Computed values

PtPdLaP2 (space group I-4m2) / r²SCAN / ρ_calc: 9.40 g/cm^3 / cohesive energy: 5.14 eV atom⁻¹ / DOS at the Fermi level: 0.307 per eV per atom
ilmenite-type TiSnO3 (space group R-3) / vdW-DF-cx / net magnetization: 0.00 μ_B/atom
Li2MgGeSe4 (space group Pmn21) / r2SCAN+rVV10 / average volume per atom: 23.9 Å³/atom
BAs doped to 10^18.55 cm⁻³ with beryllium and grown at 900 °C with the anion chemical potential a fraction 1 of the way from the anion-poor to the anion-rich limit / our DFT code (r2SCAN) (remark: an upper limit) / log₁₀ of the concentration of compensating charges in cm⁻³: 12
Sm2Al2O6H (space group Cm), spin-unpolarized / r²SCAN / ρ_calc: 6.93 g/cm^3 / DOS at the Fermi level: 0.095 per eV per atom
TiC electrode on a HfO2/SiO2 bilayer (2.1 nm/0.5 nm) with the oxygen plane missing 3 of its atoms, the contact plane missing 4 and the second plane containing 3 nitrogen / Tsu-Esaki tunnelling with the PBEsol/HSE06 barrier and PBEsol band mass / base-10 logarithm of the gate leakage current density: -5.04 A/cm²
ThPBr (001) surface (space group Pmmn) / r2SCAN+D4 / γ_surf: 0.10 J m⁻²
K2Pd6Sb (space group C2/m) / r²SCAN / shear modulus of elasticity: 28 GPa / Young's modulus (Y): 74 GPa
indium(I) chloride (space group Cmcm) / the study of doping limits (r2SCAN+rVV10, against HSE06's band edges) / p-type doping limit above the VBM: -0.01 eV / n-type doping limit below the conduction band minimum: 0.81 eV
YH (space group P42/mmc), (112) surface / r2SCAN+rVV10 / workfunction: 2.79 eV
LaPd2Ge2 (space group I4/mmm) / r²SCAN / ρ_calc: 8.46 g/cm^3 / decomposition energy ΔEd (compound minus competing phases): -27 meV per atom / cohesive energy: 4.86 eV atom⁻¹ / DOS at the Fermi level: 0.51 per eV per atom
Mg2NaKH6 (space group R32) / r²SCAN / calculated Eg^dir: 3.87 eV
O-bridged dimer of H-terminated Si (left) and OCH3-terminated Si(NH)(NH) (right) / VASP (PBE, half hole) / N 1s core-level shift: -0.92 eV / Si 2p core-level shift of the right atom: 3.03 eV
Ni3Si5As (space group Imm2) / r²SCAN / net magnetization: 0.00 μ_B/atom
Al2CaBa2Ge2 (010) surface (space group Immm) / GGA-PBE / workfunction: 1.80 eV
6R-tantalum diselenide / optB86b-vdW / calculated bandgap energy: 0.00 eV [experimental value: TaSe2 (2H, P63/mmc): band gap = 0 eV (a metal, no gap)]
Pt2CsAs2 (101) surface (space group I4/mmm) / r2SCAN+rVV10 (remark: perhaps lowered by a distortion) / γ_surf: 0.48 J m⁻²
HO–Si(NH)(O)–CH2–Si–SH dimer on a +0.5% strained surface / GGA-PBE / strain and steric energy: 1.46 eV per dimer / ionisation energy I: 4.55 eV
diamond (C) doped with boron to 10^20.27 cm⁻³ at a growth temperature of 1600 °C / HSE06 (33% exact exchange in cubic BN) defect energies in mass action / log10 of the hole concentration in cm⁻³: 19.44 / log10 dopant solubility [cm^-3]: 19.65 / dopant chemical potential relative to saturation: 0.481 eV
Co2TbSi2 (space group I4/mmm) / r²SCAN (remark: 4f moments left out) / net magnetization: 0.00 μ_B/atom
InSe: monolayer InSe with 2 O and 1 H added, and 1 In and 1 Se removed, structure 2bf3a0 / our DFT code (PBEsol) / E − E_start: -0.24 eV
Bi2NF3 (20-1) surface (space group C2) / r2SCAN+rVV10 (remark: perhaps lowered by a distortion) / γ_surf: 0.37 J m⁻²
AlSb, doped with 10^19.3 cm⁻³ Zn, grown at 600 °C with anion share 0.9 and 10^−1 bar of hydrogen, annealed at 400 °C / VASP (PBEsol with hybrid band edges) (remark: in holes, at the solubility limit) / log₁₀(doping limit/cm⁻³): 19.54
ZnBeCaAs2 (space group P-3m1) / the study of doping limits (r2SCAN+rVV10, against HSE06's band edges) / p-type doping limit above the VBM: -1.18 eV / n-type doping limit below the conduction band minimum: 0.22 eV
gadolinium oxyselenide (space group P-3m1) / r²SCAN / average volume per atom: 18.0 Å³/atom [experimental value: volume = 17.81 Å³/atom (diffraction)]
TaP2 (space group C2/m), (10-1) surface / r²SCAN / workfunction: 5.32 eV
SnS doped to 10^19.6 cm⁻³ with sodium and grown at 500 °C with the anion chemical potential a fraction 0 of the way from the anion-poor to the anion-rich limit / our DFT code (r2SCAN) / log10 of the hole concentration in cm⁻³: 19.65 / acceptor ionization energy EA: 0.00141 eV / log₁₀ of the concentration of compensating charges in cm⁻³: 15.04 / dopant chemical potential relative to saturation: -0.283 eV
niobium oxynitride (space group P4/nmm) / r2SCAN+D4 / net magnetization: 0.00 μ_B/atom
WCu2Te4 (space group I-42m) / r2SCAN+rVV10 / E_form of the lowest-energy stoichiometric antisite pair: 2.32 eV
AlRh2Mg2 (space group Immm) / r²SCAN / net magnetization: 0.00 μ_B/atom
Hg recoil in GaSb under −1.1% strain / VASP (LDA) / threshold energy for atomic displacement: 6.74 eV / minimum incident electron energy to displace an atom: 433 keV / barrier to recombination: 0.170 eV / ΔV_rel of the defect pair: -14.0 Å^3
CsCl-type TcTi / GGA-PBE / net magnetization: 0.00 μ_B/atom